Simulation summary

At the DFT-PBEsol level, hexagonal Nb-Al compound NbAl2 [P6/mmm] shows a density of 5.071 g/cm³, a mean distance to the nearest neighbour of 2.647 Å, a lattice constant a of 4.453 Å, a lattice constant c of 2.801 Å and a mean distance from the Al site to its 3 nearest neighbours of 2.571 Å. At the PBE0 level, MgZnSc4O8 [F-43m] (+2.4% uniaxial strain along [001]) shows a computed smallest direct gap of 6.064 eV. At the r²SCAN+rVV10 level, rhombohedral Sn3Si4Ge7 [R3m] (R3m order with 14% unlike pairs) (remark: doubtful: it includes the strain energy of another functional's geometry) shows an energy relative to the R3m order with 29% unlike pairs of -0.783 meV/atom. Measurements on SnAuMg (F-43m) find a volume of 21.95 Å³/atom (diffraction). At the PET-MAD-S 1.6 (machine-learned potential) level, half-Heusler SnAuMg shows a volume of 22.3 Å³/atom. At the SevenNet-l3i5 (machine-learned potential) level, tetragonal Mn-Fe-Pd compound Mn2FePd [P4/mmm] (remark: without LO-TO splitting) shows a highest zone-center phonon of 280 cm-1. According to DFT-PBEsol, cubic perovskite ZrPbO3 (remark: doubtful) has a hole mass (harmonic mean over directions) of 1.545 m_e. At the DFT (r2SCAN) level, trigonal ordered Al0.25Ga0.75N [P3m1] (-2.25% uniaxial strain along [11-20], other dimensions held) shows a hole mass (harmonic mean over directions) of 0.562 m_e, an energy relative to the unstrained cell of 6.653 meV/atom and a uniaxial stress, positive in tension of -8.746 GPa. At the MACE-MPA-0 (machine-learned potential) level, orthorhombic iron boride FeB [Pnma] (-0.5% biaxial strain in the (001) plane) shows an energy relative to the unstrained cell of 0.596 meV/atom and a mean in-plane stress, positive in tension of -2.486 GPa. According to DFT-PBE, a two-dimensional crystal of BeSiCS has a formation energy of 0.14 eV/atom. At the MACE-MPA-0 (machine-learned potential) level, orthorhombic InGa3As3Bi [Amm2] (remark: without LO-TO splitting) shows a highest zone-center phonon of 227 cm-1. At the revPBE level, tetragonal ordered PbHf0.5Ti0.5O3 [P4/mmm] (on the lattice of Pb2HfZrO6) shows a hole mass (harmonic mean over directions) of 1.775 m_e. Measurements on unstrained MgTe (P63mc) find a volume of 32.42 Å³/atom (diffraction). At the DFT-PBE level, wurtzite MgTe [P63mc] (-2.4% biaxial strain in the (0001) plane) shows a volume of 33.4 Å³/atom. According to GFN1-xTB (tight binding), orthorhombic ordered Si0.5Ge0.25Sn0.25 [Pmm2] has a volume of 24.7 Å³/atom. Experimentally, LiBr (Fm-3m) has a highest zone-centre phonon of 170 cm⁻¹ (film, far-infrared transmission). At the PET-OMat-S (machine-learned potential) level, B1 LiBr (+3.6% shear strain between [001] and [110]) (remark: without LO-TO splitting) shows a highest zone-center phonon of 144 cm-1. At the DFT-PBE level, orthorhombic yttrium chromium oxide YCrO3 [Pnma] (-1.5% biaxial strain in the (001) plane) (remark: not the ground state) shows a magnetic moment of 0.60 μB/atom. According to SevenNet-0 (machine-learned potential), trigonal Cd3S2Te [P3m1] has a bulk modulus of 42 GPa. According to DFT-PBE, Pb2ZrSnO6 [P4/mmm] has a volume of 14.4 Å³/atom. According to DFT-PBE, orthorhombic Ca-Mg-Mn compound Ca2MgMn3 [Ama2] has a volume of 21.6 Å³/atom. In experiments on unstrained Se (P21/c), the volume is 29.25 Å³/atom (150 K, diffraction). According to r²SCAN+D3(BJ), cubic Se [Pm-3m] (+2.4% biaxial strain in the (001) plane) has a volume of 22.6 Å³/atom. At the SCAN level, triclinic ordered ZnSn0.25Ge0.25Si0.5N2 [P1] (-3% biaxial strain in the (001) plane) shows a computed band gap of 2.51 eV. According to SCAN, trigonal ordered Ga0.5Al0.5Bi [P3m1] has a volume of 32.1 Å³/atom. According to r²SCAN+rVV10, rhombohedral YLiPCl [R3m] (+2.25% biaxial strain in the (0001) plane) has a volume of 22.7 Å³/atom. At the DFT (r2SCAN) level, tetragonal ordered Sc0.75Ga0.25N [P4/mmm] shows a formation energy of -1.65 eV/atom. According to RPBE, a sheet of ZrSnSe4 (+4.8% uniaxial strain in its plane, at right angles to a shortest lattice vector) has a computed band gap of 0.00 eV. According to Stillinger-Weber (force field), rhombohedral ordered Cd0.6Hg0.4S0.6Se0.4 [R3m] has a bulk modulus of 59 GPa. At the hybrid DFT (HSE06) level, hexagonal sodium thorium fluoride Na2ThF6 [P-62m] shows a computed smallest direct gap of 9.235 eV. At the PET-OMat-S (machine-learned potential) level, monoclinic ordered Ta0.75Nb0.25C [C2/m] shows a volume of 11.3 Å³/atom. At the DFT-PBE level, Li2ZnSnS4 [I-4] shows a hole mass (harmonic mean over directions) of 0.609 m_e. At the revTPSS level, A15 Cr3Pt [Pm-3n] (started as P42/mmc) shows a formation energy of 0.04 eV/atom. In experiments on BN (R3m), a = 2.504, c = 10 Å (r-BN, 298 K, X-ray structural analysis). At the rVV10 level, r-BN (remark: doubtful) shows a lattice constant c of 9.865 Å. At the DFT (r2SCAN) level, tetragonal Cd4Sb2O [I4/mmm] shows a formation energy of -0.25 eV/atom. According to DFT-PBE, rhombohedral Fe2OS [R-3m] (on the lattice of Co2OS) has a magnetic moment of 0.00 μB/atom.